DFT results

ordered Sn0.5Ge0.5 [F-43m] by GFN1-xTB (tight binding) => cell volume per atom 28.3 Å³ per atom
Pt2Cd [Fd-3m] by PET-OMAD-S (machine-learned potential) => polycrystalline shear modulus in the Voigt-Reuss-Hill approximation 47.05 GPa, Hill Young's modulus EH 130.0 GPa, c11 219.6 GPa, c12 165.2 GPa, c44 67.90 GPa, Voigt-Reuss-Hill Poisson ratio ν_VRH 0.382
ReSnTe4 [P3m1] by PET-OMat-S (machine-learned potential) (remark: doubtful: it includes the strain energy of another functional's geometry) => ΔHf 0.12 eV per atom
MoPtSe4, two-dimensional (2D) nanosheet by DFT-HSE06 => calculated bandgap energy 0.00 eV
NbVO4 [Cmmm], +1% uniaxial deformation along [010] by DFT-PBE => cell volume per atom 11.2 Å³ per atom
ordered Mg0.5Zn0.5O [P-6m2], ε = +1.6% along [0001], all other strain components zero by DFT-PBEsol => lowest ω_opt(Γ) (< 0 if imaginary) 175.4 cm⁻¹, ε∞ (isotropic average) 3.958, polarization-averaged long-wavelength refractive index 1.990
ZrHf2C3 [Cmcm], -2.4% (001) biaxial strain by DFT-PBE => relative change in the (001) interplanar spacing 0.998 %
rhombohedral Sb [R-3m], ε = +2% along [11-20], all other strain components zero by DFT-PBE (remark: without LO-TO splitting) => highest phonon wavenumber at q = 0 (without LO–TO splitting) 148 cm⁻¹ [measured: unstrained Sb (R-3m): highest zone-centre phonon 150.8 cm⁻¹ (single crystal, 290 K, femtosecond pump-probe reflectivity)]
Ge2Al2Te5 [P-3m1] by rev-vdW-DF2 => D_calc 5.686 g cm⁻³, avg. NN distance rNN 2.859 angstrom, a 4.100 angstrom, length of lattice vector c 16.80 angstrom, mean bond length between the Al site and its 6 nearest neighbours 2.867 angstrom
PtMnSr [Imma] by SevenNet-0 (machine-learned potential) (remark: not the ground state) => K0 70 GPa
CsCl-type RhFe, -4.5% (001) biaxial strain by PET-OMat-S (machine-learned potential) => lowest ω_opt(Γ) (< 0 if imaginary) 186.3 cm⁻¹
HfMoN2F2 [P-4m2] by DFT-PBEsol => D_calc 8.745 g cm⁻³, avg. NN distance rNN 2.151 angstrom, a 3.579 angstrom, length of lattice vector c 5.046 angstrom, mean bond length between the Mo site and its 8 nearest neighbours 2.181 angstrom